Crystal  Symmetry  Case  Method  Remark  Volume [Å^3/atom]  observed
4H-Ge  -  under uniaxial strain of +3% in the [0001] direction  GFN1-xTB (tight binding)  -  24.7  unstrained Ge (Fd-3m): volume 22.64 Å³/atom (298 K, diffraction)
Ta3Co4Ge4  Immm  -  DFT-r2SCAN  -  13.7  -
Ni₅Cu  P-6m2  biaxially strained by -1.5% in the (0001) plane  SevenNet-l3i5 (machine-learned potential)  -  10.7  -
rocksalt ZrN  Fm-3m  -  MACE-MPA-0 (machine-learned potential)  -  12.2  volume 11.99 Å³/atom (diffraction)
Sr₃Fe₂SnSe₉  P-3m1  -  DFT-PBEsol  -  24.3  -
InAl2P3  Imm2  -  GFN1-xTB (tight binding)  -  23.0  -
LiAlO₂  I-42d  I-42d-type ordering  MACE-MPA-0 (machine-learned potential)  -  10.5  LiAlO2 (P41212): volume 10.43 Å³/atom (345 K, diffraction)
HgAsSb  P4/nmm  -  DFT-r2SCAN  -  25.5  -
HfPd₅  Cmmm  -  PET-OMat-S (machine-learned potential)  -  15.9  -
AgS  C2/c  -  DFT-PBEsol  -  19.1  -
Pd4Cu3Ge  I4/mmm  +2.4% biaxial strain in the (001) plane  DFT-r2SCAN  -  13.8  -
TaAu₃  Pmmn  -  OFR2  -  17.0  -
Al₅GaP₅As  Pmm2  -  PET-OMAD-S (machine-learned potential)  -  20.8  -
Cr13CoIr2  P4/mmm  -  DFT-r2SCAN  doubtful  13.0  -
RbLuO₂  R-3m  -  SevenNet-l3i5+D3(BJ) (machine-learned potential)  -  16.1  volume 15.98 Å³/atom (diffraction)
Ba2Cl3Br  P-3m1  -  DFT-r2SCAN  -  29.9  -
RhCu₄Al₇  Cmm2  at 16 GPa  PET-OMat-S (machine-learned potential)  -  12.9  -
V₅Se₂S₂  C2/m  -  PET-OMat-S (machine-learned potential)  -  15.1  -
TiCo  Pm-3m  biaxially strained by -1% in the (110) plane  MEAM (force field)  -  12.3  -
WTi₂Si₂C₅  R3m  at 5 GPa  DFT-r2SCAN  -  11.7  -
Sc₂GeO₅  C2/c  under uniaxial strain of -1% in the [010] direction  DFT-PBEsol  -  12.5  unstrained Sc2GeO5 (C2/c): volume 12.69 Å³/atom (diffraction)
Hf₅C₄As  Immm  -  HISS  -  13.8  -
TaWSSe₃  P-3m1  at 4 GPa  r2SCAN+D3(BJ)  -  19.3  -
BaLuCuFeO5  P4mm  -  DFT-PBEsol  not the ground state  12.2  volume 12.58 Å³/atom (diffraction)